half-Heusler MgNiSb in F-43m, (111) surface, no spin; r2SCAN; surface energy: 1.1 J/m²
NaIrP in #129; r2SCAN, harmonic; lowest optical phonon at Γ (negative if imaginary) by r2SCAN: 109 cm⁻¹; highest phonon at Γ without the LO shift by r2SCAN: 406 cm⁻¹; lowest phonon among the waves that double the cell (negative if imaginary) by r2SCAN: 31 cm⁻¹; most imaginary phonon (negative, or 0 if there is none) by r2SCAN: 0 cm⁻¹; top of the phonon spectrum by r2SCAN: 406 cm⁻¹; mean phonon frequency by r2SCAN: 192 cm⁻¹
Tl2Te3O7 in #2; r2SCAN; static permittivity: 20
ScTiNi2Sn2 in #160; r2SCAN; ratio of the second-greatest to the greatest of the three principal plasma energies: 1; share of sunlight that a flat surface absorbs: 53 %; transmittance of daylight through a film 10 nm thick: 21 %; plasmonic quality −ε1/ε2 at 633 nm: 0.00; reflectance at 633 nm: 51 %; contrast of the reflectance between polarisations at 633 nm: 2 points
Sc3IrSi3 in #62; r2SCAN, with independent particles; film's extinction coefficient k at 365 nm: 2.33; film's refractive index n at 365 nm: 2.69
MgCd2ZnO4 in #74; strained cells' stresses (r2SCAN); longitudinal modulus, as AMSET was given it: 247 GPa
In3GaO6 in #206; r2SCAN; energy of formation: -1.9 eV per atom
AgScSe2 in P-3m1; r2SCAN; density: 5.92 g/cm³; energy above competing phases: 0 meV/atom; cohesive energy: 4.27 eV/atom [experiment: AgScSe2 (orthorhombic, AgErSe2 type, P212121): density = 5.33 g/cm³ (X-ray density)]
HfZrSb (112) in #139; r2SCAN; surface energy: 1.3 J/m²
MnFeAl2 in #123; r2SCAN; net moment: 0.0 μB per atom [experiment: MnFeAl2 (alloy, Pm-3m): saturation moment per atom = 0.44 μB (2 K, SQUID)]
HfGeO4 in #88; r2SCAN+rVV10; density: 8.50 g/cm³; energy above competing phases: -21 meV/atom; cohesive energy: 6.59 eV/atom
Cu2SnSe2S in #36; r2SCAN, harmonic; top of the phonon spectrum by r2SCAN: 289 cm⁻¹; lowest phonon among the waves that double the cell (negative if imaginary) by r2SCAN: 39 cm⁻¹; ratio of the lowest phonon gap's upper edge to its lower (1 if there is no gap) by r2SCAN: 1.15; root-mean-square displacement of Sn along one axis at 0 K by r2SCAN: 0.0398 Å; mean frequency of Sn's vibrations by r2SCAN: 131 cm⁻¹; mean force constant of Sn by r2SCAN: 166 N/m
MgO in #216; r2SCAN (remark: without LO-TO splitting); top optical phonon: 509 cm⁻¹ [experiment: MgO (rocksalt, Fm-3m): highest zone-centre phonon = 396.5 cm⁻¹ (single crystal, 295 K, infrared reflectance)]
Al2SbP in #115; HSEsol (remark: without LO-TO splitting); top optical phonon: 397 cm⁻¹
KLi2P in #191; HSE06; volume: 26 Å³ per atom
La6IrO12 in #148; r2SCAN; density: 6.64 g/cm³; energy above competing phases: -12 meV/atom; cohesive energy: 6.54 eV/atom
Eu2SbI in #166; r2SCAN; energy of formation: -1.5 eV per atom
CuMg2InS4 in #31; DD-RSH-CAM with spin-orbit coupling; computed excess of the least direct gap over the band gap by DD-RSH-CAM: 0.00 eV
BiGaO3 in Pcca; G0W0@r2SCAN (with r2SCAN's spin-orbit coupling added); computed least direct gap by G0W0 with spin-orbit coupling: 3.38 eV; computed excess of the least direct gap over the band gap by G0W0 with spin-orbit coupling: 0.08 eV
Cu2CdGeTe3Se (010) in #8; r2SCAN+rVV10; surface energy: 0.6 J/m²
tetragonal TaRu; r2SCAN; shear modulus: 81 GPa; Young's modulus: 220 GPa [experiment: Young's modulus = 250 GPa (L1_0)]
Ag2Mg2TeO6 in #12; r2SCAN+rVV10; density: 5.43 g/cm³; energy above competing phases: 27 meV/atom; cohesive energy: 4.31 eV/atom
ScInS3 (010) in #36; r2SCAN+rVV10; surface energy: 0.1 J/m²
BaLaMgRuO6 (11-23) in #146; r2SCAN (remark: may be polar); surface energy: 1.3 J/m²
Na4TiO4 in #2; HSE06; static permittivity: 6
KGaSb4 in #62; r2SCAN; energy of formation: -0.3 eV per atom
K2ZnS2 in #72; HSE06; energy of formation: -1.2 eV per atom
Ge3SiO8 in #154; r2SCAN; lattice thermal conductivity along a at 300 K by the Boltzmann equation in r2SCAN: 3.62 W/(m K); lattice thermal conductivity along b at 300 K by the Boltzmann equation in r2SCAN: 3.62 W/(m K); lattice thermal conductivity along c at 300 K by the Boltzmann equation in r2SCAN: 8.70 W/(m K); free path beyond which half of the heat is carried at 300 K by the Boltzmann equation in r2SCAN: 48.9 nm; mean lattice thermal conductivity with one isotope of each element at 300 K by the Boltzmann equation in r2SCAN: 5.41 W/(m K); share of the heat-carrying phonons' scattering that is by four-phonon collisions at 300 K by the Boltzmann equation in r2SCAN: 24.0 %
MgV2O5 in #63, gap: own, wavelength: 248, period: 100, width: 30, height: 150; Meep, on r2SCAN; wire-grid extinction ratio at 248 nm: 13.7 dB; wire-grid transmittance at 248 nm: 62 %
CdI2-type MgBr2; AMSET without the carriers' screening of phonons (r2SCAN's bands fitted to HSE06's, with spin-orbit coupling); mobility of holes at 600 K by AMSET: 2 cm²/(V s); peak power factor with holes at 600 K by AMSET: 2.7 μW/(cm K²); Seebeck coefficient with 10¹⁹ holes per cm³ at 600 K by AMSET: 437 μV/K; peak figure of merit with holes at 600 K for an assumed lattice: 0.13; mobility of holes at 600 K by AMSET along the second-best axis: 1 cm²/(V s); rate at which polar phonons scatter holes in the pure crystal at 600 K: 573.6 per ps
TiV2C2 in #71; r2SCAN; energy of formation: -0.7 eV per atom
calcite-type GaBO3 in R-3c; perturbation theory (r2SCAN); electronic permittivity, as AMSET was given it: 3.5